Simulation summary

Formula; Space group; Case; Method; Remark; Result; expt.
hexagonal LiO; P63/mmc; -1.5% biaxial strain in the (10-10) plane; HSE06; -; calculated band-gap energy 4.7 eV; unstrained LiO (P63/mmc): optical gap = 3.0 eV (powder, 295 K, UV/Vis diffuse reflectance)
Fe₄RhPd₃; No. 123; -; r2SCAN; -; "N(E) within ~0.2 eV of E_F 0.708 states/eV per atom; spin polarization around the Fermi energy -65.87 %; largest atomic spin magnetic moment 3.361 μB"; -
VFeGa; No. 107; -; BLYP; -; calculated band-gap energy 0.0 eV; -
ordered In₀.₂₅Ga₀.₇₅S; No. 160; at 2 GPa; vdW-DF-C09; -; calculated band-gap energy 1.2 eV; -
UNi2Si2; I4/mmm; -; PBEsol+SOC; -; "N(E) within ~0.4 eV of E_F 1.434 states/eV per atom; largest atomic spin magnetic moment 1.267 μB; largest single-atom μ_orb (magnitude) 1.899 μB"; -
InBiS₂; No. 13; -; PET-MAD-S 1.6 (machine-learned potential); -; volume per atom 25 Å³ per atom; -
HfPtO₄; No. 65; started as Cmmm; rev-vdW-DF2; doubtful; direction-averaged hole mass m_h (harmonic mean) 1.671 m_0; -
Cu₃Ga; No. 225; on the lattice of Co3Ga; MACE-MPA-0 (machine-learned potential); -; "C11 190.8 GPa; C12 196.8 GPa; C44 122.2 GPa"; -
Mn2Ru5RhGa4; Cm; +2% biaxial strain in the (010) plane; PBEsol; not the ground state; volume per atom 13 Å³ per atom; -
Fe₅PtPdNi₃; No. 38; -; EAM (force field); -; frequency of the lowest Γ-point optical mode (negative values denote imaginary frequencies) 88.55 1/cm; -
IrAgCu₂Ga₄; No. 156; -; HSE06; -; N(E) within ~0.2 eV of E_F 0.178 states/eV per atom; -
NaLi₂Rh₃Se₆; No. 148; -; PBEsol; doubtful; "direction-averaged optical dielectric constant 17.80; mean long-wavelength refractive index 4.219"; -
wurtzite-derived Mg₂PN₃; -; +1.2% uniaxial strain along [010]; r2SCAN; -; volume per atom 11 Å³ per atom; unstrained Mg2PN3 (Cmc21): volume = 10.87 Å³/atom (diffraction)
Ba₂HgP₂; No. 36; -; PET-OMAD-S (machine-learned potential); -; frequency of the lowest Γ-point optical mode (negative values denote imaginary frequencies) 36.48 1/cm; -
Cr₃Ni₅; No. 65; -; optPBE-vdW; doubtful; "N(E) within ~0.2 eV of E_F 1.446 states/eV per atom; spin polarization around the Fermi energy 34.60 %; largest atomic spin magnetic moment 1.948 μB"; -
PtMo₂Si₂; No. 12; -; PET-OMat-S (machine-learned potential); -; "G_H 46.23 GPa; E_Hill 129.1 GPa; Poisson's ratio (Hill) 0.396; longitudinal sound velocity v_l (polycrystalline) 5.196 km/s; transverse wave speed c_T in a polycrystalline solid 2.158 km/s; elastic Debye temperature θ_D 295.9 K"; -